First-principles data

Q: What does GGA-PBE give for Fe3Co2Ni (Cmmm, #65) (-1% uniaxial strain along [010])?
A: The lattice constant a is 3.874 angstrom, the lattice constant b is 11.58 angstrom, the c lattice constant is 3.062 angstrom, the mass density is 8.318 g/cm^3, the mean nearest-neighbour distance is 2.456 angstrom and the shortest Co nearest-neighbour distance is 2.442 angstrom.

Q: What does GGA-PBEsol give for Ni2AgCuAl2 (Amm2) (+3.6% biaxial strain in the (001) plane)?
A: The lattice constant a is 4.169 angstrom, the lattice constant b is 5.390 angstrom, the c lattice constant is 8.388 angstrom, the mass density is 6.039 g/cm^3, the mean nearest-neighbour distance is 2.470 angstrom and the shortest Al nearest-neighbour distance is 2.457 angstrom.

Task: estimate the PBE+U result for SrSmNiO4 (Cmcm, #63).
Answer: lattice constant a 5.371 angstrom, lattice constant b 12.32 angstrom and c lattice constant 5.414 angstrom

Task: estimate the GGA-PBEsol result for CuVSSe (Pmm2) (+1% biaxial strain in the (001) plane).
Answer: lattice constant a 3.895 angstrom, lattice constant b 3.901 angstrom, c lattice constant 5.169 angstrom, mass density 4.769 g/cm^3, mean nearest-neighbour distance 2.297 angstrom and shortest Se nearest-neighbour distance 2.414 angstrom

Measurements on PbTiO3 (P4mm) find a = 3.904, c = 4.151 Å (tetragonal) and a density of 7.9 g/cm³ (single crystal).
Q: What does GGA-PBE give for tetragonal lead(II) titanate?
A: The lattice constant a is 3.837 angstrom, the c lattice constant is 4.754 angstrom, the mass density is 7.189 g/cm^3 and the mean nearest-neighbour distance is 1.990 angstrom.

Q: What does rev-vdW-DF2 give for MoReTe4 (P-6m2)?
A: The lattice constant a is 3.593 angstrom, the c lattice constant is 13.71 angstrom, the mass density is 8.586 g/cm^3 and the mean nearest-neighbour distance is 2.718 angstrom.

Task: estimate the GGA-PBE result for Ni3Cu3Sn2 (R-3m) (at 10 GPa).
Answer: lattice constant a 4.165 angstrom, c lattice constant 20.63 angstrom, mass density 9.708 g/cm^3, mean nearest-neighbour distance 2.542 angstrom, shortest Sn nearest-neighbour distance 2.536 angstrom and largest Sn–ligand distance in the first coordination shell 2.984 angstrom

Q: What does r²SCAN give for Cd3Be3S5Se (P3m1, #156) (+2% uniaxial strain along [0001])?
A: The lattice constant a is 3.781 angstrom, the c lattice constant is 19.65 angstrom, the mass density is 4.118 g/cm^3, the mean nearest-neighbour distance is 2.257 angstrom, the shortest Be nearest-neighbour distance is 2.075 angstrom and the largest Be–ligand distance in the first coordination shell is 2.309 angstrom.

Q: What does r²SCAN give for Sr2ZrNbO6 (P4/mmm, #123) (at 16 GPa)?
A: The lattice constant a is 3.989 angstrom, the c lattice constant is 7.994 angstrom, the mass density is 5.945 g/cm^3, the mean nearest-neighbour distance is 2.149 angstrom, the shortest O nearest-neighbour distance is 1.962 angstrom and the largest O–ligand distance in the first coordination shell is 2.035 angstrom.

Experiment gives Sr2GaTaO6 (I4/m) a = 5.575, c = 7.895 Å (295 K, neutron powder diffraction).
Task: estimate the GGA-PBE result for Sr2GaTaO6 (strontium gallium tantalate) (I4/m, #87).
Answer: lattice constant a 5.619 angstrom, c lattice constant 8.025 angstrom, mass density 6.840 g/cm^3, mean nearest-neighbour distance 2.129 angstrom, shortest O nearest-neighbour distance 1.997 angstrom and largest O–ligand distance in the first coordination shell 2.015 angstrom

Task: estimate the GGA-PBEsol result for Ba2LaAg3O6 (P4/mmm, #123) (+1.5% biaxial strain in the (110) plane).
Answer: lattice constant a 4.099 angstrom, c lattice constant 12.53 angstrom, mass density 6.573 g/cm^3, mean nearest-neighbour distance 2.230 angstrom, shortest Ba nearest-neighbour distance 2.903 angstrom and largest Ba–ligand distance in the first coordination shell 3.022 angstrom

Task: estimate the PBE+D3(BJ) result for Hf5S6Se2Te2 (Cm, #8) (-1% uniaxial strain along [100]).
Answer: lattice constant a 21.66 angstrom, lattice constant b 3.675 angstrom, c lattice constant 9.289 angstrom, mass density 6.929 g/cm^3, mean nearest-neighbour distance 2.585 angstrom and shortest Hf nearest-neighbour distance 2.508 angstrom

Q: What does GGA-PBE give for ordered Fe2As0.5P0.5 (P4mm, #99)?
A: The lattice constant a is 3.552 angstrom, the c lattice constant is 5.744 angstrom, the mass density is 7.543 g/cm^3 and the mean nearest-neighbour distance is 2.280 angstrom.

Task: estimate the GGA-PBEsol result for Fe4PtPdNi2 (Pmm2, #25) (-3% biaxial strain in the (100) plane).
Answer: lattice constant a 3.747 angstrom, lattice constant b 3.545 angstrom, c lattice constant 7.125 angstrom, mass density 11.27 g/cm^3, mean nearest-neighbour distance 2.500 angstrom and shortest Ni nearest-neighbour distance 2.485 angstrom

Q: What does GGA-PBEsol give for TaCuAl10 (R-3, #148) (-1% uniaxial strain along [0001])?
A: The lattice constant a is 4.998 angstrom, the c lattice constant is 26.08 angstrom, the mass density is 4.541 g/cm^3, the mean nearest-neighbour distance is 2.703 angstrom, the shortest Ta nearest-neighbour distance is 2.754 angstrom and the largest Ta–ligand distance in the first coordination shell is 2.886 angstrom.

Q: What does GGA-PBEsol give for Cd3HgSTe3 (Pm, #6) (+1% biaxial strain in the (100) plane)?
A: The lattice constant a is 7.262 angstrom, the lattice constant b is 4.511 angstrom, the c lattice constant is 7.806 angstrom, the mass density is 6.186 g/cm^3, the mean nearest-neighbour distance is 2.673 angstrom and the shortest S nearest-neighbour distance is 2.525 angstrom.

Task: estimate the PBE+D3(BJ) result for HfSnS4 (C2/m) (-3.6% uniaxial strain along [001]).
Answer: lattice constant a 13.05 angstrom, lattice constant b 3.654 angstrom, c lattice constant 6.129 angstrom, mass density 5.380 g/cm^3, mean nearest-neighbour distance 2.548 angstrom and shortest Hf nearest-neighbour distance 2.541 angstrom

Task: estimate the DFT-LDA result for ordered W0.2Mo0.8 (I4/m, #87).
Answer: lattice constant a 6.969 angstrom, c lattice constant 3.112 angstrom, mass density 12.47 g/cm^3, mean nearest-neighbour distance 2.696 angstrom, shortest Mo nearest-neighbour distance 2.695 angstrom and largest Mo–ligand distance in the first coordination shell 2.699 angstrom

Task: estimate the PBE+D3(BJ) result for Hf2ZrSe3Te3 (P3m1, #156) (-1% biaxial strain in the (0001) plane).
Answer: lattice constant a 3.762 angstrom, c lattice constant 19.20 angstrom, mass density 7.537 g/cm^3, mean nearest-neighbour distance 2.734 angstrom, shortest Te nearest-neighbour distance 2.877 angstrom and largest Te–ligand distance in the first coordination shell 2.897 angstrom

Task: estimate the GGA-PBE result for ordered InP0.25As0.75 (Cmm2, #35) (+3.6% biaxial strain in the (100) plane).
Answer: lattice constant a 8.496 angstrom, lattice constant b 17.95 angstrom, c lattice constant 6.347 angstrom, mass density 4.906 g/cm^3, mean nearest-neighbour distance 2.665 angstrom and shortest As nearest-neighbour distance 2.689 angstrom

As measured, unstrained LiInO2 (I41/amd) has a = 4.312, c = 9.342 Å (single crystal, diffraction).
Q: What does GGA-PBE give for tetragonal lithium indate (-1.2% biaxial strain in the (001) plane)?
A: The lattice constant a is 4.322 angstrom, the c lattice constant is 9.747 angstrom, the mass density is 5.608 g/cm^3, the mean nearest-neighbour distance is 2.171 angstrom, the shortest Li nearest-neighbour distance is 2.171 angstrom and the largest Li–ligand distance in the first coordination shell is 2.171 angstrom.

Task: estimate the GGA-PBEsol result for AlCNi3 (Pm-3m, #221).
Answer: lattice constant a 3.733 angstrom, mass density 6.864 g/cm^3, mean nearest-neighbour distance 2.021 angstrom, shortest C nearest-neighbour distance 1.867 angstrom and largest C–ligand distance in the first coordination shell 1.867 angstrom

Task: estimate the GGA-PBE result for MnFe5Co (Cm, #8) (+1% biaxial strain in the (100) plane).
Answer: lattice constant a 8.462 angstrom, lattice constant b 4.047 angstrom, c lattice constant 4.760 angstrom, mass density 8.047 g/cm^3, mean nearest-neighbour distance 2.438 angstrom and shortest Co nearest-neighbour distance 2.429 angstrom

Measurements on La2TiO5 (Pnma) find a = 11.007, b = 3.944, c = 11.4 Å (293 K, diffraction, on the paper's own axes). Measurements on unstrained La2TiO5 (Pnma) find a density of 5500 kg/m³, or 5.5 g/cm³.
Task: estimate the r²SCAN result for La2TiO5 (Pnma) (+2% biaxial strain in the (010) plane).
Answer: lattice constant a 11.25 angstrom, lattice constant b 3.861 angstrom, c lattice constant 11.66 angstrom, mass density 5.319 g/cm^3, mean nearest-neighbour distance 2.086 angstrom and shortest Ti nearest-neighbour distance 1.792 angstrom

Task: estimate the GGA-PBE result for InGa5P6 (Cm, #8).
Answer: lattice constant a 20.47 angstrom, lattice constant b 3.931 angstrom, c lattice constant 6.477 angstrom, mass density 4.137 g/cm^3, mean nearest-neighbour distance 2.393 angstrom and angle between the a and c axes of the conventional cell 90.00 °

Q: What does r²SCAN give for ordered CdS0.5Se0.5 (I2_12_12_1, #24) (+1% biaxial strain in the (001) plane)?
A: The lattice constant a is 6.071 angstrom, the lattice constant b is 6.071 angstrom, the c lattice constant is 23.66 angstrom, the mass density is 5.117 g/cm^3, the mean nearest-neighbour distance is 2.580 angstrom and the shortest S nearest-neighbour distance is 2.555 angstrom.

Task: estimate the GGA-PBE result for CrFeNi2P2 (P-62m) (-1.5% biaxial strain in the (0001) plane).
Answer: lattice constant a 5.729 angstrom, c lattice constant 7.009 angstrom, mass density 7.180 g/cm^3, mean nearest-neighbour distance 2.235 angstrom, shortest Cr nearest-neighbour distance 2.353 angstrom and largest Cr–ligand distance in the first coordination shell 2.715 angstrom

Task: estimate the PBE+D3(BJ) result for W3MoSe4Te4 (Pmm2, #25) (-3% uniaxial strain along [001]).
Answer: lattice constant a 3.406 angstrom, lattice constant b 13.46 angstrom, c lattice constant 5.679 angstrom, mass density 9.401 g/cm^3, mean nearest-neighbour distance 2.578 angstrom and shortest W nearest-neighbour distance 2.514 angstrom

Q: What does GGA-PBE give for LiZnC12 (P6/mmm, #191) (-0.8% biaxial strain in the (11-20) plane)?
A: The lattice constant a is 4.272 angstrom, the c lattice constant is 11.70 angstrom, the mass density is 1.935 g/cm^3, the mean nearest-neighbour distance is 1.691 angstrom, the shortest C nearest-neighbour distance is 1.425 angstrom and the largest C–ligand distance in the first coordination shell is 1.432 angstrom.

Task: estimate the GGA-PBEsol result for TiMoN2 (P-6) (+4.5% biaxial strain in the (0001) plane).
Answer: lattice constant a 5.287 angstrom, c lattice constant 5.444 angstrom, mass density 6.495 g/cm^3, mean nearest-neighbour distance 2.058 angstrom, shortest N nearest-neighbour distance 2.018 angstrom and largest N–ligand distance in the first coordination shell 2.144 angstrom

Q: What does GGA-PBEsol give for In4PAsSb2 (R3m, #160) (+1% biaxial strain in the (0001) plane)?
A: The lattice constant a is 4.464 angstrom, the c lattice constant is 43.20 angstrom, the mass density is 5.404 g/cm^3, the mean nearest-neighbour distance is 2.662 angstrom, the shortest In nearest-neighbour distance is 2.550 angstrom and the largest In–ligand distance in the first coordination shell is 2.825 angstrom.

Q: What does GGA-PBE give for TaNb5P6 (Imm2, #44) (+1.2% biaxial strain in the (010) plane)?
A: The lattice constant a is 3.381 angstrom, the lattice constant b is 9.941 angstrom, the c lattice constant is 11.56 angstrom, the mass density is 7.108 g/cm^3, the mean nearest-neighbour distance is 2.550 angstrom and the shortest Ta nearest-neighbour distance is 2.546 angstrom.